[r2SCAN meta-GGA] CdAlSbTe (R3m, #160), on the lattice of ZnAlSbTe: calculated band gap = 1.8 eV
[DD-r2SCANH] MgSc₂SnO₆ (R3, #146), at 8 GPa: calculated band gap = 7.1 eV
[DD-PBE0] Na₃In₂GaO₆ (P3̄1m, #162), -2% uniaxial strain along [0001]: calculated band gap = 5.0 eV
[DD-r2SCANH] scheelite lutetium vanadate: calculated band gap = 4.8 eV; vs expt.: LuVO4 (I41/amd): optical gap = 3.76 eV (at an unstated temperature, by optical absorption, on a single crystal)
[HSE06 hybrid DFT] SiGe (Imm2, #44), -1.6% biaxial strain in the (001) plane: calculated band gap = 0.5 eV; vs expt.: Si0.5Ge0.5 (alloy, amorphous): optical gap = 1.43 eV (film, hydrogenated a-Si,Ge:H, about 50 at.% Ge, magnetron sputtered, Tauc plot)
[r2SCAN+SOC] CuAl2-type Ta2Ni (I4/mcm), +1.5% biaxial strain in the (001) plane: calculated band gap = 0.0 eV; vs expt.: unstrained Ta2Ni (C16, I4/mcm): band gap = 0 eV (a metal, no gap)
[DSH] Al₂PAs (Pmc2₁, #26), +1.5% uniaxial strain along [100], other dimensions held: calculated band gap = 2.5 eV
[BEEF-vdW] Pb4C3Ge (I-42m): calculated band gap = 0.0 eV
[HISS] Ti4In2CO (P-3m1): calculated band gap = 0.0 eV
[HSE06 hybrid DFT] gallium mononitride (GaN) (P4₂/mnm, #136), at 8 GPa: calculated band gap = 3.5 eV; vs expt.: GaN (2H, P63mc) at ambient pressure: band gap = 3.39 eV (direct)
[DFT-LDA] GaAlN₂ (R3̄m, #166): calculated band gap = 2.2 eV
[revPBE0] Ni2Ge3O8 (C2/m): calculated band gap = 4.8 eV